Computed values

crystal & space group & case & method & remark & result & lab value \\
\hline
Ca3PdIn3Ge2 & P31m & neutral Pd-on-Ge antisite, 27-atom cell, from the pure elements & SOGGA & doubtful: it includes the strain energy of another functional's geometry & ΔEf -0.03 eV & - \\
CoGe2 (cobalt digermanide) & I4/mcm, No. 140 & - & PET-OMat-S (machine-learned potential) & - & ΔEf -0.13 eV atom⁻¹ & - \\
HgZnTe2 & P1, No. 1 & neutral Te-site vacancy (site 5 of 6), 24-atom supercell, elemental reference states & MACE-MPA-0 (machine-learned potential) & - & ΔEf 1.06 eV & - \\
Ti6Ga2C & Fm-3m, No. 225 & Al substituting for Ga, site fraction 1/8 & optPBE-vdW & doubtful: the average over energy may be far from the value at the Fermi level itself, and can even change the other way & spin polarization near EF -3.09 % & - \\
(110) CsKPdH2 surface & I4mm, No. 107 & d_slab = 12.0 Å & HSE06 hybrid DFT & - & EA 1.33 eV & - \\
(010) In3Al2N2P3 surface & Imm2, No. 44 & d_slab = 7.7 Å & HSE06 hybrid DFT & - & surface formation energy 0.92 J m-2 & - \\
double perovskite Cs2AgAuCl6 & I4/mmm, No. 139 & Br substituting for Cl (next to 1 Au), site fraction 1/18 & DFT (PBEsol) & - & calculated width of the largest electronic gap close to EF 1.292 eV; calculated energy gap between occupied and unoccupied states 0.507 eV & - \\
LaUW2B8 & Amm2, No. 38 & - & r2SCAN meta-GGA & - & calculated E_gap 0.00 eV & - \\
Hf2GaN & R-3m, No. 166 & - & optB86b-vdW & doubtful: it includes the strain energy of another functional's geometry & ΔEf -1.21 eV atom⁻¹ & - \\
TaWS3Te & - & ultrathin sheet & DFT (PBEsol) & - & average DOS within approximately ±0.4 eV of the Fermi level 0.502 states/eV per atom & - \\
(11-20) InAl4P3Sb2 surface & R3m, No. 160 & d_slab = 8.2 Å & DFT (PBEsol) & - & E_vac − E_VBM 5.13 eV & - \\
Co8N & Fm-3m, No. 225 & - & MACE-MPA-0 (machine-learned potential) & - & bulk modulus B 185 GPa & - \\
CoPdZn6 & P4/mmm, No. 123 & Pt substituting for Pd, site fraction 1/4 & r²SCAN+rVV10 & - & average DOS within approximately ±0.4 eV of the Fermi level 0.340 states/eV per atom; spin polarization near EF -20.50 %; total spin magnetic moment of the cell 5.786 Bohr magnetons; largest atomic spin magnetic moment 1.502 Bohr magnetons & - \\
Ni4AuIn & F-43m, No. 216 & Hg substituting for Au, site fraction 1/4 & r²SCAN-L & not the ground state; doubtful & average DOS within approximately ±0.4 eV of the Fermi level 1.101 states/eV per atom & - \\
NiCl2 & P63mc & sheet, 3 layers & HISS & - & calculated E_gap 5.07 eV & bulk NiCl2 (R-3m): band gap = 4.7 eV (single crystal, 100 K, photoconductivity) \\
HfCrPt6 & P4/mmm & neutral Pt vacancy (next to 2 Cr, 2 Hf and 8 Pt), 32-atom cell, from the pure elements & DFT (PBEsol) & - & ΔEf 2.10 eV & - \\
Hf2TiSnTe8 & P2/m & - & r²SCAN+rVV10 & - & average DOS within approximately ±0.4 eV of the Fermi level 0.336 states/eV per atom & - \\
AlBr4 & P-1 & neutral Li interstitial, 30-atom cell & HSE06+D3(BJ) & doubtful & calculated width of the largest electronic gap close to EF 1.990 eV & - \\
Rh2Al3 & P-3m1, No. 164 & neutral Rh self-interstitial, supercell of 30 atoms & HSE06 hybrid DFT & - & average DOS within approximately ±0.4 eV of the Fermi level 0.305 states/eV per atom & - \\
KHSe3 & P-1 & (100) surface, 6.3 Å film & PBEsol+D3(BJ) & doubtful: it includes the strain energy of another functional's geometry & surface formation energy 0.41 J m-2 & - \\
Pd2CoCuO4 & P2/m, No. 10 & - & LDA (VWN) & - & average DOS within approximately ±0.4 eV of the Fermi level 0.661 states/eV per atom; spin polarization near EF -10.98 %; largest atomic spin magnetic moment 0.406 Bohr magnetons & - \\
WNiAl2 & Fm-3m, No. 225 & Mn substituting for Ni, 25% Mn doping & DFT (PBEsol) & - & average DOS within approximately ±0.4 eV of the Fermi level 0.802 states/eV per atom; spin polarization near EF -3.33 %; largest atomic spin magnetic moment 2.611 Bohr magnetons & - \\
(10-10) Sc6Sn2Si surface & P-62m, No. 189 & d_slab = 13.3 Å & r²SCAN+SOC & doubtful: it includes the strain energy of another functional's geometry & surface formation energy 1.37 J m-2 & - \\
β-Ge3N4 & P63/m & - & LAK & - & calculated lowest direct bandgap 3.184 eV & - \\
TiTaSb & I4/mmm & (100) surface, 8.0 Å film & HISS & doubtful: it includes the strain energy of another functional's geometry & surface formation energy 1.83 J m-2 & - \\
(110) Co2AlSi surface & P4/mmm, No. 123 & d_slab = 15.2 Å & PET-OMat-S (machine-learned potential) & - & surface formation energy 1.68 J m-2 & - \\
RbIrTe2 & R-3m, No. 166 & Ru substituting for Ir, site fraction 1/7 & SCAN & doubtful: the moment doesn't fit the electron count, so bands are partly filled on this k-mesh & total spin magnetic moment of the cell 0.778 Bohr magnetons; largest atomic spin magnetic moment 0.494 Bohr magnetons & - \\
MnSn2O2Cl2 & C2/m, No. 12 & - & SCAN+rVV10 & not the ground state & net magnetic moment μ 0.71 μB per atom & - \\
(100) LaCo2P2 surface & P4/nmm, No. 129 & d_slab = 8.0 Å & SOGGA & doubtful & net magnetic moment μ 0.00 μB per atom & - \\
Cu3Pd3Au6In4 & Fmmm, No. 69 & - & r2SCAN meta-GGA & - & volume 16.7 A^3/atom & - \\
ZrNbO4 & I41md & (110) surface, 4.8 Å film & DFT-LDA & doubtful: it includes the strain energy of another functional's geometry & surface formation energy 1.43 J m-2 & - \\
La6As2S & C2/m, No. 12 & - & DFT (PBEsol) & - & bulk modulus B 49 GPa & - \\